α-BaZn2As2 (Pnma): theory against experiment

### Volume
| source | value | notes |
|---|---|---|
| MS2 | 22.57 Å³/atom | calculated |
| r²SCAN+D3 | 22.68 Å³/atom | calculated |
| optB88-vdW | 23.55 Å³/atom | calculated |
| PBE0 | 23.36 Å³/atom | calculated |
| r²SCAN | 23.16 Å³/atom | calculated |
| HSE06 | 23.4 Å³/atom | calculated |
| vdW-DF2 | 26.43 Å³/atom | calculated |
| BEEF-vdW | 24.29 Å³/atom | calculated |
| LDA | 21.65 Å³/atom | calculated |
| SCAN | 22.94 Å³/atom | calculated |
| r²SCAN-L | 23.44 Å³/atom | calculated |
| r²SCAN0 | 23.08 Å³/atom | calculated |
| PBE | 23.74 Å³/atom | calculated |
| PBEsol | 22.41 Å³/atom | calculated |
| experiment | 23.19 Å³/atom | diffraction |